First-principles data

We ran r²SCAN on intermetallic TaPd2Zn (#123) and found that its D(E) averaged from about 0.2 eV below to about 0.2 eV above E_F is 0.458 states/eV per atom, its ħω_p (directional average) is 5.927 eV, its bare in-plane plasma frequency ω_p,ab is 5.976 eV, its ħω_p,c is 5.829 eV, its product of resistivity and electron mean free path, averaged over directions is 9.655 10⁻¹⁶ Ω m² and its ρλ figure of merit for basal-plane transport is 9.180 10⁻¹⁶ Ω m².
When SrCaSb2O4Cl2 (#38) is calculated with evGW0@r2SCAN, the calculated direct band gap is 5.245 eV.
We ran evGW0@r2SCAN on the magnesium gallium selenide MgGa2Se4 (#111) and found that its calculated VBM–CBM gap is 2.77 eV. Measurements on MgGa2Se4 (defect chalcopyrite-like, tetragonal, I-4) find a band gap of 2.96 eV (powder, 300 K, UV-Vis-NIR diffuse reflectance).
We ran r²SCAN on intermetallic HfTi2Ir9 (#164) and found that its calculated VBM–CBM gap is 0.00 eV.
When Fr2Na3I2Cl3 (#8) is calculated with optB86b-vdW (remark: doubtful: it includes the strain energy of another functional's geometry), the enthalpy of mixing ΔH_mix from the C2/m end members Fr2Na3I5 and Fr2Na3Cl5 is 14.17 meV per atom.
We ran GGA-PBEsol on Ba2LiMgAu4Zn4 (#12) and found that its lowest q = 0 optical phonon frequency ν_opt (minus sign if imaginary) is 36.69 cm-1.
We ran mBEEF on ordered K2S0.5Se0.5 (#123) and found that its formation enthalpy is -1.26 eV/atom.
We ran r²SCAN on AlAgSeS (#156) and found that its lowest q = 0 optical phonon frequency ν_opt (minus sign if imaginary) is 14.94 cm-1.